DFT results

Within r²SCAN+D3(BJ)-ATM, a N2 O1 Zr2(010) slab [C2/m] (film thickness 8.5 Å) is found to have a calculated direct gap Eg,dir of 1.682 eV.

Within hybrid DFT (HSE06), Li1 O2 Ta1 [P6_3/mmc] is found to have a calculated direct gap Eg,dir of 2.697 eV and a reciprocal of the direction-averaged inverse hole effective mass of 0.634 m_0.

Within GW (G0W0 from r²SCAN), the (010) surface of RhAsTe [Pca21] (12.3 Å film) is found to have a calculated direct gap Eg,dir of 1.104 eV.

Within DFT (r2SCAN), the (100) surface of HfSn2GeO8 [Cmmm] (9.9 Å film) is found to have a calculated direct gap Eg,dir of 1.701 eV.

Within DFT (PBEsol), an O4 Pt1 Sn1(110) slab [I4_1md] (film thickness 11.6 Å) is found to have a calculated direct gap Eg,dir of 0.222 eV.

Hf2ZrSnS8 [Pm] was studied in HSE06+D3(BJ), where its calculated direct gap Eg,dir equals 2.000 eV.

Within hybrid DFT (HSE06), Ge2Sb4STe7 [Pm] is found to have a calculated direct gap Eg,dir of 0.524 eV.

Within HSE06+D3, As1 Sb3 Se6 [P2_1/m] is found to have a calculated direct gap Eg,dir of 0.552 eV.

Within HSE06+D3, a sheet of Ga4TeSeS2 [Pm] (2 layers) is found to have a calculated direct gap Eg,dir of 2.103 eV.

The (100) surface of AgCuS [Pnma] (15.9 Å film) was studied in BLYP+D3, where its calculated direct gap Eg,dir equals 0.414 eV. When bulk AgCuS (room-temperature orthorhombic (beta), Cmc21) is measured, the band gap is 1.25 eV (powder, 300 K, diffuse reflectance).

Within HSE12s, a sheet of HfSeTe [Pm] (2 layers) (remark: doubtful) is found to have a calculated direct gap Eg,dir of 0.348 eV.

a Mg1 O4 S1(110) slab [I4_1/amd] (film thickness 7.0 Å) was studied in HISS, where its calculated direct gap Eg,dir equals 8.051 eV.

Within DFT (PBEsol), an Al1 H1 P1 Rb1(11-20) slab [P6_3mc] (film thickness 9.9 Å) is found to have a calculated direct gap Eg,dir of 1.579 eV.

Ge1 Sn4 Te5 [R-3m] was studied in HISS (remark: doubtful), where its calculated direct gap Eg,dir equals 0.196 eV.

Within DFT (r2SCAN), an As2 Ga5 Sb3(100) slab [I-4m2] (film thickness 4.2 Å) is found to have a calculated direct gap Eg,dir of 0.987 eV.

Within HSE12s, K1 Sc1 Se2 [R3m] is found to have a calculated direct gap Eg,dir of 3.214 eV.